First-principles data

compound & symmetry & system & functional & remark & result & expt. \\
\hline
ordered Pd4Se0.5S0.5 & P-4 & uniaxial [100] strain of +0.8% & PBEsol & - & density of states within about 0.2 eV of the Fermi level 0.485 states/eV per atom; energy relative to the unstrained cell 0.422 meV/atom; uniaxial stress, positive in tension 1.108 GPa & - \\
OsB2 & Pmmn & on the lattice of FeB2 & PBEsol+SOC & - & density of states within about 0.2 eV of the Fermi level 0.268 states/eV per atom & - \\
Na4BaAs2 & R-3m & (10-10) in-plane biaxial strain of +3%, no out-of-plane cell relaxation & HLE16 & - & hole mass (harmonic mean over directions) 0.506 m_e & - \\
YAu4Ag2 & I4/mmm & -2% (001) biaxial strain & PBEsol & - & volume 18.3 Å³ per atom & - \\
ordered GeSe0.5Te0.5 & - & sheet, uniaxially strained by +3% along a shortest lattice vector, transverse dimensions unchanged & evGW0@r2SCAN & - & calculated band gap 1.22 eV & - \\
CdBiAsO5 & P-1 & +1.5% biaxial strain in the (001) plane & PBEsol & - & mean electron mass 1.27 electron masses & - \\
Sc4MoIr3 & I4/mmm & - & PBEsol & - & density of states within about 0.2 eV of the Fermi level 0.966 states/eV per atom; shear modulus (Hill average) 63.05 GPa; Young's modulus (Hill average) 167.3 GPa; elastic constant C11 252.6 GPa; elastic constant C12 108.8 GPa; elastic constant C13 123.0 GPa & - \\
Sb2Se2Te & R3m & +2.25% shear strain between [11-20] and [1-100] & r2SCAN+D4 & - & energy relative to the unstrained cell 1.427 meV/atom; shear stress 0.698 GPa & - \\
K3BrI2 & Imm2 & - & PET-OMat-S (machine-learned potential) & - & shear modulus (Hill average) 0.84 GPa; Young's modulus (Hill average) 2.44 GPa; Poisson's ratio (Hill average) 0.446; longitudinal speed of sound in a polycrystal 2.032 km/s; transverse speed of sound in a polycrystal 0.634 km/s; elastic Debye temperature 55.09 K & - \\
Cd2HgZnSe4 & Pm & - & PBEsol & - & energy of formation -0.47 eV per atom & - \\
hafnium(III) nitride (HfN) & P-62m & +1.5% (0001) biaxial strain & SOGGA & - & volume 12.6 Å³ per atom & unstrained HfN (Fm-3m): volume = 11.53 Å³/atom (diffraction) \\
CuPS3 & P42/mnm & - & MACE-MPA-0 (machine-learned potential) & - & volume 21.8 Å³ per atom & - \\
CaS2C2O6F6 & R-3 & +2.4% biaxial strain in the (0001) plane & r2SCAN+D3(BJ) & doubtful: the pseudopotential, basis or grid may have caused an error & lattice constant a 5.366 Å; lattice constant c 30.73 Å; density 2.199 g/cm³ & unstrained CaS2C2O6F6 (R-3): a = 5.605 Å (synchrotron X-ray powder diffraction) \\
Fe2CoPd3Ni2 & R3m & - & r2SCAN & - & volume 12.8 Å³ per atom & - \\
Pb2Lu2O5 & P4/mmm & - & HSE06 & - & volume 16.4 Å³ per atom & - \\
Ti2WFe3 & P4/mmm & - & MACE-MPA-0 (machine-learned potential) & - & energy of formation -0.20 eV per atom & - \\
IrPbTe4 & P2/m & - & LDA & - & elastic Debye temperature 196.6 K & - \\
Ag2GeS3 & Cmc21 & +1.6% (100) biaxial strain & HSE06 & - & calculated smallest direct gap 1.856 eV; energy relative to the unstrained cell 2.750 meV/atom; mean in-plane stress, positive in tension 1.265 GPa & unstrained Ag2GeS3 (Cmc21): smallest direct gap = 2.13 eV (powder, UV-vis diffuse reflectance) \\
Mo2CrPdN & P4/mmm & - & HSE06 & doubtful & net moment 0.21 μB per atom & - \\
Ta7Cu6 & R-3m & +1.5% (0001) biaxial strain & PET-MAD-S 1.6 (machine-learned potential) & - & energy relative to the unstrained cell 7.411 meV/atom; mean in-plane stress, positive in tension 5.099 GPa & - \\
Mn2FeAl5 & Amm2 & - & r2SCAN & doubtful: it includes the strain energy of another functional's geometry & energy of formation -0.23 eV per atom & - \\
Nb4Mo2C3 & P3m1 & - & SCAN & - & density of states within about 0.2 eV of the Fermi level 0.414 states/eV per atom & - \\
Pd2TeSeS2 & P1 & P1 order with 44% unlike pairs & PET-MAD-S 1.6 (machine-learned potential) & - & energy of formation -0.33 eV per atom & - \\
Ta3Ag & Pm-3n & - & LDA & - & volume 16.9 Å³ per atom & - \\